Ca3La2Ag3BiF18 in P3, No. 143
functional: PBE0
volume: 13.9 Å3/atom

Nb18Si6C5P in C2/m, No. 12, non-spin-polarized
functional: r2SCAN
volume: 14.8 Å3/atom

MoGe2 in P6222, no spin
functional: r2SCAN
volume: 15.0 Å3/atom
observed: MoGe2 (Pnma): volume 15.65 Å³/atom (diffraction)

Ba3Ga3NbSi2O14 in P321, No. 150
functional: r2SCAN
volume: 14.3 Å3/atom

MnFe6Al5 in Cmmm, No. 65
functional: r2SCAN
volume: 12.6 Å3/atom

AgSc8In7F48 in R-3, No. 148
functional: r2SCAN
volume: 15.0 Å3/atom

AlB2-type NbB2 in P6/mmm
functional: LDA
volume: 8.9 Å3/atom

RuNb7Si8O32 in I-42m, No. 121
functional: r2SCAN
volume: 10.7 Å3/atom

Sc2MgHf in P-6m2, No. 187
functional: r2SCAN
volume: 23.9 Å3/atom

SrPdBi2 in Immm, No. 71
functional: r2SCAN+rVV10
volume: 28.4 Å3/atom

Ca2HgN2 in I4/mmm, No. 139
functional: r2SCAN
volume: 17.1 Å3/atom

Ti2VO5 in Cmcm
functional: r2SCAN+U
volume: 11.6 Å3/atom